Simulation summary

With r2SCAN meta-GGA, we obtain for PbSiP₂ (I4̄2d) an average volume per atom of 22.7 Å³ per atom. Calculations on Rh₇Ga (Fm3̄m) (+0.8% uniaxial strain along [001]) with HSE06 hybrid DFT yield an average volume per atom of 13.6 Å³ per atom. With MACE-MPA-0 (machine-learned potential), we obtain for CaAg2GaGe (I4mm) an average volume per atom of 21.2 Å³ per atom. Calculations on Hf3RuCN3 (Pm-3m) with MACE-MPA-0 (machine-learned potential) yield an average volume per atom of 11.5 Å³ per atom. Calculations on Ta₃NbSe₈ (R3̄m) with vdW-DF-cx yield an average volume per atom of 21.9 Å³ per atom. When LaCoGe (P4/nmm) is measured, the volume is 20.60 Å³/atom (diffraction). Calculations on LaCoGe (P4/nmm) with DFT (PBEsol) (remark: doubtful: it relaxed to a cell whose proportions differ from the given one's by over 8%) yield an average volume per atom of 19.8 Å³ per atom. Calculations on CaZnGeH (P4/nmm) with DFT (PBEsol) yield an average volume per atom of 15.5 Å³ per atom. Calculations on MgPdCuGa (F4̄3m) with r2SCAN meta-GGA yield an average volume per atom of 14.4 Å³ per atom. Calculations on CuGa₂AsS₂ (I4̄m2) with PET-MAD-S 1.6 (machine-learned potential) yield an average volume per atom of 20.1 Å³ per atom. Calculations on HfV₂AlIn₃ (Fmm2) with HSE06 hybrid DFT yield an average volume per atom of 18.2 Å³ per atom. Calculations on CaSnSeO6 (P312) with r²SCAN+rVV10 yield an average volume per atom of 12.5 Å³ per atom. With AM05, we obtain for Al₄Sb₃As (R3̄m) (at 4.5 GPa) an average volume per atom of 20.5 Å³ per atom.